At the r²SCAN level, Mg substituting for Ga (site 2 of 7) in Ga7AlN8 (space group P3m1) (3.57% Mg) shows a lattice parameter a of 3.175 angstrom, a lattice parameter c of 20.70 angstrom, a ⟨dNN⟩ (dopant site, 4-fold coordination) of 2.026 angstrom and an atomic volume change ΔΩ/Ω0 of 0.364 %. According to r2SCAN+D3(BJ), monoclinic ordered MoS1.2Se0.8 (space group Cm, no. 8) has a lattice parameter a of 12.79 angstrom, a lattice parameter b of 3.224 angstrom, a lattice parameter c of 14.45 angstrom, a D_calc of 5.773 g/cm³, an average nearest-neighbour interatomic distance of 2.429 angstrom and an angle β between the conventional lattice vectors a and c of 107.4 degrees. According to r²SCAN, monoclinic Cd2Zn4S3Se3 (space group Pm, no. 6) has a lattice parameter a of 6.985 angstrom, a lattice parameter b of 3.987 angstrom and a lattice parameter c of 9.893 angstrom. According to r²SCAN, monoclinic Sr6SeTe5 (space group C2/m, no. 12) has a lattice parameter a of 8.130 angstrom, a lattice parameter b of 14.08 angstrom and a lattice parameter c of 8.127 angstrom. At the r²SCAN level, tetragonal Y2CdGe2 (space group P4/mbm, no. 127) shows a lattice parameter a of 7.306 angstrom and a lattice parameter c of 4.190 angstrom. At the r²SCAN level, a Li_Cd center in chalcopyrite CdSnAs2 (space group I-42d, no. 122) (substitution level 1/8) (remark: doubtful: the k-mesh, or the interpolation on it, may be too coarse) shows a lattice parameter a of 6.147 angstrom, a lattice parameter c of 11.87 angstrom and an atomic volume change ΔΩ/Ω0 of -1.551 %. According to GGA-PBEsol, a Ni_Cr center in monoclinic HCrO2 (space group Pc, no. 7) (substitution level 1/12) has a lattice parameter a of 2.877 angstrom, a lattice parameter b of 4.316 angstrom, a lattice parameter c of 5.633 angstrom, a ⟨dNN⟩ (dopant site, 6-fold coordination) of 2.017 angstrom and an atomic volume change ΔΩ/Ω0 of -0.301 %. At the GGA-PBEsol level, orthorhombic Mo4MnB2Si (space group Fmmm, no. 69) (remark: not the ground state) shows a lattice parameter a of 8.300 angstrom, a lattice parameter b of 8.300 angstrom and a lattice parameter c of 11.01 angstrom. According to r2SCAN+D3(BJ), Y substituting for Ta in TaSn3SSe7 (space group P3m1) (1 in 4) has a lattice parameter a of 3.764 angstrom, a lattice parameter c of 24.68 angstrom, a ⟨dNN⟩ (dopant site, 6-fold coordination) of 2.795 angstrom and an atomic volume change ΔΩ/Ω0 of 1.825 %. According to r2SCAN+rVV10, RuPd2O6 (space group P-31m) has a lattice parameter a of 5.305 angstrom, a lattice parameter c of 4.166 angstrom, a D_calc of 6.703 g/cm³, an average nearest-neighbour interatomic distance of 1.995 angstrom and a mean Pd–neighbor distance (6 nearest neighbors) of 2.019 angstrom. According to HSE, pyrochlore Pb2Ta2O7 (space group Fd-3m, no. 227) has a lattice parameter a of 10.71 angstrom, a D_calc of 9.596 g/cm³, an average nearest-neighbour interatomic distance of 2.086 angstrom and a mean Pb–neighbor distance (2 nearest neighbors) of 2.320 angstrom. At the r²SCAN level, tetragonal SnGeSi (space group I-4m2, no. 119) shows a lattice parameter a of 4.158 angstrom and a lattice parameter c of 17.76 angstrom. According to GGA-PBEsol, a (100) surface slab of Sc2Pt2Ga (~8 Å thick, indexed on the ordered crystal's axes) has a lattice parameter a of 5.451 angstrom, a lattice parameter b of 7.688 angstrom, an average nearest-neighbour interatomic distance of 2.605 angstrom and an out-of-plane distance between the outermost atoms of 6.700 angstrom. According to r²SCAN, Te substituting for Se in InAlSe2 (space group I4/mcm) (1 in 16) has a lattice parameter a of 8.309 angstrom, a lattice parameter c of 6.061 angstrom, a ⟨dNN⟩ (dopant site, 2-fold coordination) of 2.609 angstrom and an atomic volume change ΔΩ/Ω0 of 1.605 %. According to r2SCAN+rVV10, a Se_Te center in orthorhombic SnTe (space group Pnma, no. 62) (x_Se = 12.5%) has a lattice parameter a of 12.13 angstrom, a lattice parameter b of 4.384 angstrom, a lattice parameter c of 4.764 angstrom, a ⟨dNN⟩ (dopant site, 3-fold coordination) of 2.770 angstrom and an atomic volume change ΔΩ/Ω0 of -1.776 %. According to r²SCAN, a Sn_Bi center (8-fold site) in orthorhombic BaCaZnBi2 (space group Cmc21, no. 36) (substitution level 1/12) has a lattice parameter a of 4.747 angstrom, a lattice parameter b of 18.63 angstrom, a lattice parameter c of 7.519 angstrom, a ⟨dNN⟩ (dopant site, 8-fold coordination) of 3.176 angstrom and an atomic volume change ΔΩ/Ω0 of -0.414 %. At the r2SCAN+D3(BJ) level, a Ti_Nb center in triclinic NbSe2Cl2 (space group P-1, no. 2) (substitution level 1/6) shows a lattice parameter a of 6.339 angstrom, a lattice parameter b of 6.562 angstrom, a lattice parameter c of 7.222 angstrom, a ⟨dNN⟩ (dopant site, 9-fold coordination) of 2.655 angstrom and an atomic volume change ΔΩ/Ω0 of -0.358 %. According to rVV10, NbFeSe2 (space group P21/c) has a lattice parameter a of 7.633 angstrom, a lattice parameter b of 6.141 angstrom and a lattice parameter c of 7.910 angstrom. According to r²SCAN, Hg substituting for Ga (next to 3 N and 1 P) in Ga3Al5N4P4 (space group Pm) (1 in 6) has a lattice parameter a of 6.360 angstrom, a lattice parameter b of 3.439 angstrom, a lattice parameter c of 11.42 angstrom, a ⟨dNN⟩ (dopant site, 4-fold coordination) of 2.420 angstrom and an atomic volume change ΔΩ/Ω0 of 2.612 %. According to r²SCAN, a P_Se center (next to 3 Cu and 1 Ti) in tetragonal TiCu6GeSe8 (space group I-4m2, no. 119) (substitution level 1/16) has a lattice parameter a of 7.821 angstrom, a lattice parameter c of 11.03 angstrom, a ⟨dNN⟩ (dopant site, 4-fold coordination) of 2.263 angstrom and an atomic volume change ΔΩ/Ω0 of -0.857 %. At the r2SCAN+rVV10 level, orthorhombic TaWSe4 (space group Pmma, no. 51) shows a lattice parameter a of 12.98 angstrom, a lattice parameter b of 3.380 angstrom and a lattice parameter c of 5.854 angstrom. According to GGA-PBEsol, a Zn_Fe center in skutterudite BaFe4Sb12 (substitution level 1/8) has a lattice parameter a of 9.146 angstrom, a ⟨dNN⟩ (dopant site, 6-fold coordination) of 2.723 angstrom and an atomic volume change ΔΩ/Ω0 of 1.431 %. At the GGA-PBEsol level, a (10-11) surface slab of Mn3Sn2 (ca. 9 Å thick) (remark: not the ground state; doubtful) shows a lattice parameter a of 5.289 angstrom, a lattice parameter b of 13.05 angstrom, an average nearest-neighbour interatomic distance of 2.461 angstrom and an out-of-plane distance between the outermost atoms of 8.354 angstrom. At the r²SCAN level, tetragonal LaIrRhSb2 (space group P4/nmm, no. 129) shows a lattice parameter a of 4.603 angstrom and a lattice parameter c of 10.35 angstrom. According to GGA-PBEsol, a S_O center (next to 4 Nd) in pyrochlore Nd2Sn2O7 (substitution level 1/28) has a lattice parameter a of 10.63 angstrom, a ⟨dNN⟩ (dopant site, 4-fold coordination) of 2.482 angstrom and an atomic volume change ΔΩ/Ω0 of 2.505 %. At the GGA-PBEsol level, InGaO3 II shows a lattice parameter a of 3.326 angstrom and a lattice parameter c of 12.05 angstrom. As measured, it has a = 3.31, c = 12.039 Å (diffraction). At the r²SCAN level, Zr3C2Sn MAX phase shows a lattice parameter a of 3.372 angstrom and a lattice parameter c of 20.01 angstrom. In experiments on Zr3C2Sn (P63/mmc), a = 3.36, c = 19.88 Å. According to r²SCAN, CaY2In9 (space group P4/mmm) has a lattice parameter a of 4.637 angstrom and a lattice parameter c of 13.87 angstrom. According to r²SCAN, a Zn_Zr center in Ruddlesden-Popper Ba2ZrO4 (space group I4/mmm, no. 139) (substitution level 1/5) has a lattice parameter a of 4.167 angstrom, a lattice parameter c of 13.45 angstrom, a ⟨dNN⟩ (dopant site, 6-fold coordination) of 2.090 angstrom and an atomic volume change ΔΩ/Ω0 of -1.565 %. At the r²SCAN level, a Mg_In center (site 2 of 5) in monoclinic In5GaP4Sb2 (space group Cm, no. 8) (substitution level 1/15) shows a lattice parameter a of 15.97 angstrom, a lattice parameter b of 4.185 angstrom, a lattice parameter c of 10.25 angstrom, a ⟨dNN⟩ (dopant site, 4-fold coordination) of 2.659 angstrom and an atomic volume change ΔΩ/Ω0 of -0.740 %. According to r²SCAN, S substituting for P in In4N2PAs (space group Pmm2) (1 in 4) has a lattice parameter a of 3.882 angstrom, a lattice parameter b of 7.763 angstrom, a lattice parameter c of 5.523 angstrom, a ⟨dNN⟩ (dopant site, 4-fold coordination) of 2.578 angstrom and an atomic volume change ΔΩ/Ω0 of 0.234 %. At the r²SCAN level, Zr6CoSi2 (space group P31m) shows a lattice parameter a of 7.548 angstrom and a lattice parameter c of 3.498 angstrom.